{"formula": "Ga2Al2GeO8", "sg": "C2/m", "case": "(001) surface, 22.9 Å film", "xc": "PBEsol", "calculated band-gap energy [eV]": 1.48}
{"formula": "In2SbBi", "case": "(11-20)-oriented slab, about 7 Å thick ({110} on the underlying cubic axes), with As for the outermost Bi", "xc": "PBE", "electron affinity χ [eV]": 4.33}
{"formula": "PbSnSSe", "sg": "P3m1", "xc": "PBEsol", "average DOS within approximately ±0.2 eV of the Fermi level [states/eV per atom]": 0.083}
{"formula": "ordered Sn0.5Ge0.5N", "sg": "Ima2", "case": "(010) slab, 11.7 Å film", "xc": "WC", "E_vac − E_VBM [eV]": 4.52}
{"formula": "BN", "sg": "P-6m2", "case": "atomically thin sheet, 3 layers", "xc": "LDA", "calculated band-gap energy [eV]": 4.28, "measured": "BN (P-6m2): optical gap 5.83 eV (film, 1 layer, UV-vis absorption)"}
{"formula": "ordered Ga0.8Al0.2P", "sg": "R3m", "case": "(11-20) slab, 5.8 Å film", "xc": "PBEsol", "mean NN distance [angstrom]": 2.336, "extent of the slab's atomic coordinates along the surface normal [angstrom]": 4.269, "shortest interatomic distance [angstrom]": 2.315}
{"formula": "Cs3Rb3Cl3IBr2", "sg": "Cmm2", "case": "substitutional tellurium on the bromine site, 1 in 6", "xc": "LDA", "net spin magnetisation per cell [Bohr magnetons]": 1, "max. atomic spin moment ms [Bohr magnetons]": 0.804}
{"formula": "NbWAl6", "sg": "P4/mmm", "case": "substitutional zinc on the aluminum site (next to 8 Al and 4 W), 8.33% Zn", "xc": "WC", "average DOS within approximately ±0.4 eV of the Fermi level [states/eV per atom]": 0.333}
{"formula": "GeSb2Se4", "sg": "R3m", "xc": "LAK", "hole effective mass (harmonic mean over directions) [m₀]": 0.617}
{"formula": "LiGaTe2", "case": "(11-20)-oriented slab, about 11 Å thick (on the ordered crystal's own axes)", "xc": "vdW-DF-C09", "E_vac − E_VBM [eV]": 5.06}
{"formula": "zinc-blende Si0.5Ge0.5", "case": "(110) slab, 11.8 Å film, hydrogen-capped", "xc": "optB88-vdW", "electron affinity χ [eV]": 3.53}
{"formula": "C15 Laves phase BaPd2", "sg": "Fd-3m", "xc": "LAK", "average DOS within approximately ±0.4 eV of the Fermi level [states/eV per atom]": 0.199}
{"formula": "GdS", "sg": "Fm-3m", "case": "neutral S interstitial, 32-atom cell, Gd-rich", "xc": "r2SCAN", "remark": "not the ground state", "formation energy [eV]": 5.79}
{"formula": "ordered Ba0.5Sr0.5F2", "sg": "P4/mmm", "xc": "PBE+D3", "ω_max(Γ) of the simulation cell [cm^-1]": 338.2}
{"formula": "Mo3S4Se2", "sg": "Cm", "xc": "PBE+D3(BJ)", "average volume per atom [Å³/atom]": 18.0}
{"formula": "Si7C", "sg": "P-4m2", "case": "neutral vacant silicon site (site 3 of 4), 32-atom cell, C-rich", "xc": "PBEsol", "remark": "doubtful", "formation energy [eV]": 2.44}
{"formula": "Cd5Hg2ZnSe8", "sg": "Cm", "xc": "PET-OMat-S (machine-learned potential)", "formation energy from the elements [eV per atom]": -0.52}
{"formula": "rock-salt NaCl", "sg": "Fm-3m", "case": "(110) surface, 4.0 Å film", "xc": "PBE", "remark": "doubtful: it includes the strain energy of another functional's geometry", "surface energy γ [J m⁻²]": 0.30, "measured": "NaCl (Fm-3m): surface energy 0.3 J/m² (in air, splitting)"}
{"formula": "GaAlNP", "sg": "P3m1", "case": "(11-20) slab, 5.2 Å film", "xc": "PBEsol", "mean NN distance [angstrom]": 1.984, "extent of the slab's atomic coordinates along the surface normal [angstrom]": 4.333, "shortest interatomic distance [angstrom]": 1.824}
{"formula": "GaAlO3", "sg": "R-3", "case": "(0001) slab, 13.4 Å film", "xc": "WC", "calculated band-gap energy [eV]": 3.50, "measured": "GaAlO3 (alloy, R-3c): band gap 6.45 eV (film, XPS energy-loss onset)"}
{"formula": "zinc-blende InSb", "sg": "F-43m", "case": "(110) surface, 4.6 Å film", "xc": "PBEsol", "surface energy γ [J m⁻²]": 0.38}
{"formula": "HfTiSe2Te2", "sg": "P3m1", "case": "neutral titanium on the tellurium site (next to 3 Ti), 24-atom cell", "xc": "r²SCAN+D3(BJ)", "mean radial displacement of the defect's first coordination shell (positive outward) [angstrom]": 0.046, "largest displacement of a host atom [angstrom]": 0.164}
{"formula": "GeSb2STe3", "sg": "R3m", "case": "atomically thin sheet, 1 layer", "xc": "rev-vdW-DF2", "remark": "doubtful", "electron affinity χ [eV]": 4.43}
{"formula": "GaAl4As2P3", "sg": "P1", "xc": "PBEsol", "average distance d_avg from P to the 4 nearest atoms [angstrom]": 2.372}
{"formula": "CsK3Tl4O4", "sg": "P1", "xc": "r2SCAN", "average volume per atom [Å³/atom]": 25.2}
{"formula": "Zn3STe2", "sg": "Cm", "case": "(010) slab, 18.9 Å film", "xc": "PBEsol", "E_vac − E_VBM [eV]": 5.16}
{"formula": "Pb3S2Se", "sg": "P-3m1", "xc": "HSE06", "calculated band-gap energy [eV]": 0.71}
{"formula": "ordered Ga0.6Al0.4As", "sg": "R3m", "xc": "MACE-MPA-0+D3(BJ) (machine-learned potential)", "average volume per atom [Å³/atom]": 22.8}
{"formula": "V3B4", "sg": "Immm", "case": "(100) surface, 4.4 Å film", "xc": "r2SCAN", "vacuum work function [eV]": 4.72}
{"formula": "TiCo2Al", "sg": "P4/mmm", "case": "neutral vacant aluminum site, 32-atom cell, from the pure elements", "xc": "SevenNet-l3i5 (machine-learned potential)", "formation energy [eV]": 2.98}
{"formula": "Ti2WMoSi4", "sg": "Pmm2", "case": "substitutional antimony on the silicon site (next to 2 Mo, 6 Si, 3 Ti and 1 W), 6.25% Sb", "xc": "LAK", "average DOS within approximately ±0.4 eV of the Fermi level [states/eV per atom]": 0.433}
{"formula": "InGaAlP3", "sg": "P3m1", "case": "(11-20) slab, 6.0 Å film", "xc": "RPBE+D3", "remark": "doubtful: it includes the strain energy of another functional's geometry", "surface energy γ [J m⁻²]": 0.89}